{"compound": "rhombohedral TiCrC₂", "space_group": "R3̄m", "system": "-1.6% isotropic strain within the (0001) plane", "method": "PBE", "density of states within about 0.2 eV of the Fermi level [states/eV per atom]": 0.434, "mean Fermi velocity [10⁵ m/s]": 3.024}
{"compound": "orthorhombic ordered Ta₀.₅Nb₀.₅Ni₃", "space_group": "Pmm2", "system": "-1.5% isotropic strain within the (100) plane", "method": "PBE", "density of states within about 0.2 eV of the Fermi level [states/eV per atom]": 0.630, "energy relative to the unstrained cell [meV/atom]": 7.454, "mean in-plane stress, positive in tension [GPa]": -6.474}
{"compound": "tetragonal NbRu", "space_group": "P4/mmm", "method": "PW91", "density of states within about 0.2 eV of the Fermi level [states/eV per atom]": 1.244, "mean Fermi velocity [10⁵ m/s]": 4.442}
{"compound": "V6GaSn", "space_group": "Pm-3", "system": "spins alternating (111) planes", "method": "PBE", "density of states within about 0.2 eV of the Fermi level [states/eV per atom]": 1.657, "largest spin moment on one atom [μB]": 0.000}
{"compound": "cubic YHg", "space_group": "Pm3̄m", "system": "lattice fixed to that of YZn", "method": "LAK", "density of states within about 0.2 eV of the Fermi level [states/eV per atom]": 0.704, "mean Fermi velocity [10⁵ m/s]": 5.148}
{"compound": "monoclinic RuCo", "space_group": "Pm", "system": "+1.5% biaxial (001) strain at constant perpendicular cell length", "method": "PBEsol", "density of states within about 0.2 eV of the Fermi level [states/eV per atom]": 1.391, "spin polarisation near the Fermi level [%]": -11.30, "largest spin moment on one atom [μB]": 1.545, "energy relative to the unstrained cell [meV/atom]": 11.38, "mean in-plane stress, positive in tension [GPa]": 9.691}
{"compound": "tetragonal TiHfCN", "space_group": "P4/mmm", "method": "PBEsol", "density of states within about 0.2 eV of the Fermi level [states/eV per atom]": 0.300, "mean Fermi velocity [10⁵ m/s]": 6.538, "shear modulus (Hill average) [GPa]": 203.4, "Young's modulus (Hill average) [GPa]": 486.3, "elastic constant C11 [GPa]": 509.5, "elastic constant C12 [GPa]": 150.8}
{"compound": "cubic NiO", "space_group": "Fm3̄m", "system": "+2.4% isotropic strain within the (001) plane", "observed": "unstrained NiO (rhombohedrally distorted rocksalt, antiferromagnetic, Fm-3m): ordered moment = 1.9 μB (for Ni, 7.7 K, neutron powder diffraction)", "method": "WC", "remark": "not the ground state; doubtful", "density of states within about 0.2 eV of the Fermi level [states/eV per atom]": 0.601, "mean Fermi velocity [10⁵ m/s]": 3.207, "largest spin moment on one atom [μB]": 1.364}